{"compound": "diamond cubic silicon", "experiment": "volume = 20.02 Å³/atom (300 K, diffraction)", "method": "GGA-PBEsol", "volume [Å³ per atom]": 20.1}